First-principles data

We ran r²SCAN+U+rVV10 on rhombohedral NiOHF (R3m, no. 160) and found that its shortest O–H distance is 0.97 Å, its shortest H–F distance is 1.71 Å and its shortest Ni–O distance is 1.99 Å.
We ran r²SCAN+U on cubic Mn2In2O7 (manganese indium oxide) (Fd-3m, no. 227) and found that its E above hull is 0.0 meV per atom and its volumetric mass density is 6.50 g/cc.
When an I_Se center in delta-gallium selenide (Wyckoff site 2a, x = 0, y = 0, z = 0.36) is calculated with r²SCAN+rVV10 with HSE06 band edges, the zero-phonon line for hole capture in charge state 0 is 1.27 eV, the relaxation energy for hole capture in charge state 0 is 0.71 eV, the average vibrational quantum for hole capture by a center of charge 0 is 15 meV, the Huang–Rhys factor (lower bound) for hole capture in the 0 charge state is 47.0, the crossing-point barrier for nonradiative multiphonon hole capture by the center in charge state 0 is 0.11 eV and the emission peak energy for radiative hole capture in charge state 0 is 0.57 eV.
When a (010)-oriented surface of monoclinic VAgTeO5 (P2_1/c, no. 14) (terminated by Ag (out of AgO) over O (out of AgO), O, V, O, Te, O and O, from the bulk band edges) is calculated with HSE06, the electron affinity is 3.4 eV.
When a (11-1)-oriented surface of monoclinic Ba2SrIrO6 (barium strontium iridium oxide) (C2/m, no. 12) (terminated by O over SrIrO2, from the bulk band edges) is calculated with r2SCAN, the VBM depth below vacuum is 4.2 eV.
When a self-trapped hole (STH) in triclinic PtSi3As2 (P1, no. 1) is calculated with r2SCAN (remark: no self-trapped carrier was found), the E_ST is 0.00 eV.
When a V_P center in arsenopyrite-type rhodium diphosphide (P2_1/c, no. 14) (at (0.34, 0.62, 0.13), Wyckoff 4e, for the growth condition that minimizes the defect's E_f) is calculated with r²SCAN with HSE06 band edges (remark: further charges may be stable), the formation energy for E_F in the middle of the band gap is 2.50 eV.
We ran r2SCAN on a (011)-oriented surface of orthorhombic Y2IrPtSi4 (yttrium iridium platinum silicide) (Amm2, no. 38) (terminated by Y over Si and Pt) and found that its work function Φ is 3.4 eV.
When the (110) surface of MnFeO(BO3) (Pnma) (ending in half a plane of O over O, from the bulk band edges) is calculated with HSE06, the electron affinity is 3.7 eV.
When a Ge_Sn center in rhombohedral SnGeTe2 (R3m, no. 160) is calculated with r²SCAN+rVV10 with HSE06 band edges, the charge-state transition level (0/2−) referenced to the VBM is 0.23 eV and the charge-state transition level (0/2−) under the CBM is 0.05 eV.
When Cu vacancy in Cu6TaNbSe8 (F-43m) is calculated with r²SCAN with HSE06 band edges, the charge-state transition level (0/−) referenced to the VBM is 0.12 eV and the charge-state transition level (0/−) under the CBM is 2.17 eV.
When a Fe_Ga-Sn_Ga pair in gallium nitride is calculated with HSE06, the binding energy (Fe_Ga^{0} + Sn_Ga^{+} ⇌ (Fe_Ga-Sn_Ga)^{+}, positive = bound) is 0.01 eV and the binding energy (Fe_Ga^{-} + Sn_Ga^{+} ⇌ (Fe_Ga-Sn_Ga)^{0}, positive = bound) is 0.52 eV.
We ran r²SCAN with HSE06 band edges on a Li_Zn center in kesterite CZTSe (I-4, no. 82) (in the growth limit that most favours this defect) and found that its formation energy for E_F in the middle of the band gap is 0.31 eV.
We ran r2SCAN on a randomly mixed alloy of Ba2Y0.75Tm0.25RuO6 (Fm-3m, no. 225) and found that its mean nearest-neighbour Y–O distance is 2.22 Å and its mean nearest-neighbour Tm–O distance is 2.19 Å.
We ran r²SCAN with HSE06 band edges on an O_F center in trigonal potassium hexafluorogermanate and found that its no. of unpaired e⁻ (charge +2) is 1, its no. of unpaired e⁻ (charge +1) is 0.00, its no. of unpaired e⁻ (charge 0) is 1 and its no. of unpaired e⁻ (charge -1) is 0.00.
We ran HSE06 on a (001)-oriented surface of orthorhombic lanthanum chromite (Pnma, no. 62) (terminated by 2 O over O, from the bulk band edges) and found that its electron affinity is 1.7 eV.
When a (0001)-oriented surface of trigonal V2MgAg2BaO8 (P-3, no. 147) (terminated by half a layer of Ba over O, from the bulk band edges) is calculated with r2SCAN, the electron affinity is 1.9 eV.
We ran r²SCAN with HSE06 band edges on C on Sn's site in Sr2Sn (Pnma) (in the growth that favours it most) and found that its defect formation energy at the valence band maximum (q = +2) is 2.67 eV, its defect formation energy at the valence band maximum (q = +1) is 2.66 eV and its defect formation energy at the valence band maximum (q = 0) is 2.38 eV.
We ran r²SCAN with HSE06 band edges on a V_O center in melilite-type barium magnesium disilicate (reduced coordinates (0.36, 0.86, 0.75), position 4e) (remark: further charges may be stable; From another starting structure this defect rearranged the whole cell, so a lower form exists, its energies are upper limits, and its levels may be wrong) and found that its no. of unpaired e⁻ (charge +2) is 0.00, its no. of unpaired e⁻ (charge +1) is 1 and its no. of unpaired e⁻ (charge 0) is 0.00.
We ran HSE06 on the (001) surface of SrZrO3 (Pnma) (ending in 2 O over O, from the bulk band edges) and found that its VBM depth below vacuum is 7.0 eV.
When a V_Sc center in monoclinic ScWN3 (scandium tungsten nitride) (P2_1/m, no. 11) (in equilibrium with the host's decomposition products) is calculated with r²SCAN with HSE06 band edges, the defect formation energy at the valence band maximum (q = +3) is 1.01 eV, the defect formation energy at the valence band maximum (q = +2) is 2.29 eV, the defect formation energy at the valence band maximum (q = 0) is 5.78 eV, the defect formation energy at the valence band maximum (q = -1) is 7.12 eV and the defect formation energy at the valence band maximum (q = -3) is 9.29 eV.
When orthorhombic La2ZrS5 (lanthanum zirconium sulfide) (Pnma, no. 62) is calculated with r2SCAN, the V/N is 22 Å^3/atom. Experiment gives it a volume of 21.71 Å³/atom (100 K, diffraction).
When a Mg_In center in corundum-type indium oxide is calculated with r²SCAN with HSE06 band edges (remark: further charges may be stable), the charge-state transition level (0/−) referenced to the VBM is 1.02 eV and the charge-state transition level (0/−) under the CBM is 1.72 eV.
We ran HSE06 on a F_O-V_O pair in orthorhombic disilicon dinitride oxide (Cmc2_1, no. 36) and found that its metastable charge-state transition level (3+/2+) referenced to the VBM is 1.24 eV, its metastable charge-state transition level (3+/2+) under the CBM is 5.37 eV, its metastable charge-state transition level (2+/+) referenced to the VBM is 0.50 eV, its metastable charge-state transition level (2+/+) under the CBM is 6.10 eV, its metastable charge-state transition level (+/0) referenced to the VBM is 4.78 eV and its metastable charge-state transition level (+/0) under the CBM is 1.83 eV.